{"compound": "Sr2ZrRuO6", "space_group": "I4/m", "system": "P = 1.5 GPa", "method": "DFT-r2SCAN", "magnetic moment per atom [Bohr magnetons per atom]": 0.20}
{"compound": "La4RhNi6Sb6", "space_group": "Im-3m", "method": "DFT-PBE", "maximum site-projected spin moment [μ_B]": 0.000}
{"compound": "LaTiAl4", "space_group": "P6/mmm", "method": "DFT-PBEsol", "near-Fermi-level density of states (DOS, window half-width ≈ 0.2 eV) [states/eV per atom]": 0.607}
{"compound": "ordered Zr0.5Ti0.5N", "space_group": "C2/m", "system": "[001] axis strained uniaxially by -4.5%", "method": "DFT-r2SCAN", "near-Fermi-level density of states (DOS, window half-width ≈ 0.4 eV) [states/eV per atom]": 0.373, "strain energy [meV atom⁻¹]": 28.77, "uniaxial stress σ (positive in tension) [GPa]": -19.10}
{"compound": "Pb2AlBiO6", "space_group": "P4/mmm", "method": "MACE-MPA-0 (machine-learned potential)", "cell volume per atom [Å^3/atom]": 13.8}
{"compound": "Na2W3O9", "space_group": "P-3m1", "method": "DFT-PBEsol", "near-Fermi-level density of states (DOS, window half-width ≈ 0.4 eV) [states/eV per atom]": 0.163}
{"compound": "Mg4MnO5", "space_group": "R-3m", "system": "+1.6% uniaxial strain along [0001]", "method": "PBEsol+U", "magnetic moment per atom [Bohr magnetons per atom]": 0.50}
{"compound": "Ga3NP2", "space_group": "P3m1", "method": "DFT-PBEsol", "E_f [eV per atom]": -0.25}
{"compound": "HfVN2", "space_group": "P4/mmm", "system": "nonmagnetic calculation", "method": "DFT (LDA)", "near-Fermi-level density of states (DOS, window half-width ≈ 0.4 eV) [states/eV per atom]": 0.726}
{"compound": "Fe2CoAl", "space_group": "P4/mmm", "system": "sheared by +3% between the [110] and [001] axes", "method": "DFT-PBEsol", "magnetic moment per atom [Bohr magnetons per atom]": 1.37}
{"compound": "Cs5AgTe3", "space_group": "P-62m", "method": "DFT-PBE", "calculated minimum vertical band gap [eV]": 1.154}
{"compound": "HfZrTiO6", "space_group": "P3m1", "method": "MACE-MPA-0 (machine-learned potential)", "E_f [eV per atom]": -3.34}
{"compound": "rock-salt ZrN", "space_group": "Fm-3m", "system": "(110) biaxial strain, ε_∥ = +4.5%, ε_⊥ = 0", "method": "vdW-DF", "frequency of the lowest Γ-point optical mode (negative values denote imaginary frequencies) [cm^-1]": 344.5}
{"compound": "Hf2ZrCN2", "space_group": "I4/mmm", "method": "RPBE", "remark": "doubtful: it includes the strain energy of another functional's geometry", "E_f [eV per atom]": -1.38}
{"compound": "NbMoS4", "space_group": "P-6m2", "system": "[11-20] axis strained uniaxially by +0.75%", "method": "PBE+D3(BJ)", "mean transverse normal strain [%]": -0.143}
{"compound": "ScAlO3", "space_group": "I4/mcm", "system": "with the lattice vectors of YAlO3", "method": "DFT-PBEsol", "calculated band gap [eV]": 2.42}
{"compound": "ordered AlSe0.5S0.5", "space_group": "P3m1", "system": "+1.5% (0001) biaxial strain", "method": "PET-OMAD-S+D3(BJ) (machine-learned potential)", "strain energy [meV atom⁻¹]": 3.493, "mean in-plane stress σ_∥ (positive = tensile) [GPa]": 1.670}
{"compound": "cuprite (Cu2O)", "experiment": "C11 121 GPa, C12 105 GPa (cuprite, simple cubic, quoted earlier experiment), Poisson's ratio 0.453 (Cu2O type, 293 K, Hill average from single-crystal elastic constants, ultrasonic pulse), longitudinal speed of sound 4.5 km/s (single crystal), Debye temperature 188 K", "method": "DFT-PBEsol", "remark": "doubtful", "c11 [GPa]": 140.0, "c12 [GPa]": 125.1, "Poisson's ratio (Voigt–Reuss–Hill average)": 0.478, "speed of sound (longitudinal, polycrystalline) [km/s]": 4.686, "polycrystalline shear wave velocity [km/s]": 0.954, "Θ_D (elastic) [K]": 139.3}
{"compound": "ordered Ge0.75Si0.25", "space_group": "P-6m2", "system": "[0001] axis strained uniaxially by -1.5%", "method": "DFT-r2SCAN", "frequency of the lowest Γ-point optical mode (negative values denote imaginary frequencies) [cm^-1]": 49.79}
{"compound": "ordered BaZr0.5Ti0.5O3", "space_group": "Fm-3m", "system": "P = 7.5 GPa", "method": "DFT (LDA)", "hole effective mass m_h* harmonically averaged over directions [mₑ]": 1.139}
{"compound": "MnPt4Ni3", "space_group": "P4mm", "method": "DFT-r2SCAN", "calculated band gap [eV]": 0.00}
{"compound": "Au4CuIn2Sn", "space_group": "Pmm2", "system": "at 16 GPa", "method": "r²SCAN+D3(BJ)", "near-Fermi-level density of states (DOS, window half-width ≈ 0.2 eV) [states/eV per atom]": 0.292}
{"compound": "PbHg2ZnTe4", "space_group": "Amm2", "method": "DFT-PBEsol", "E_f [eV per atom]": -0.14}
{"compound": "ordered W0.5Mo0.5Se2", "space_group": "P-6m2", "system": "(0001) biaxial strain, ε_∥ = +1.6%, ε_⊥ = 0", "method": "PBE+D3(BJ)", "frequency of the lowest Γ-point optical mode (negative values denote imaginary frequencies) [cm^-1]": 26.05}
{"compound": "ordered InSb0.8As0.2", "space_group": "R3m", "method": "DFT (LDA)", "density ρ [g/cc]": 5.820, "mean distance to the closest neighbouring atom [Å]": 2.739, "cell parameter a [Å]": 4.511, "unit-cell parameter c [Å]": 55.19, "avg. NN distance at the Sb site (4 neighbors) [Å]": 2.782}
{"compound": "ZrHfCN", "space_group": "Cm", "method": "revPBE", "near-Fermi-level density of states (DOS, window half-width ≈ 0.2 eV) [states/eV per atom]": 0.242}
{"compound": "Cd2ZnSe3", "space_group": "I-4m2", "method": "DFT-PBE", "hole effective mass m_h* harmonically averaged over directions [mₑ]": 0.164}
{"compound": "CeCu2SiGe", "space_group": "I4mm", "system": "-0.8% biaxial strain in the (100) plane", "method": "DFT-PBEsol", "remark": "doubtful", "near-Fermi-level density of states (DOS, window half-width ≈ 0.2 eV) [states/eV per atom]": 1.011}
{"compound": "ZrMoCN", "space_group": "R3m", "method": "DFT-PBE", "near-Fermi-level density of states (DOS, window half-width ≈ 0.2 eV) [states/eV per atom]": 0.386, "Fermi-surface average of v_F [10⁵ m/s]": 4.852}
{"compound": "ZrSiO4", "space_group": "F-43m", "experiment": "ZrSiO4 (zircon, I41/amd): shear modulus 109 GPa (single crystal, 298 K, isotropic average, nonmetamict), Young's modulus 207 GPa (ceramic, 5-15% porosity), Poisson's ratio 0.25 (298 K)", "method": "MACE-MPA-0 (machine-learned potential)", "VRH shear modulus G [GPa]": 15.51, "Young's modulus (Voigt–Reuss–Hill average) [GPa]": 44.24, "c11 [GPa]": 113.2, "c12 [GPa]": 92.58, "c44 [GPa]": 20.40, "Poisson's ratio (Voigt–Reuss–Hill average)": 0.426}
{"compound": "TiMoN2", "space_group": "P-3m1", "method": "DFT-r2SCAN", "cell volume per atom [Å^3/atom]": 9.8}
{"compound": "ordered Sn0.5Ge0.5As", "space_group": "I-42d", "method": "AM05", "E_f [eV per atom]": 0.14}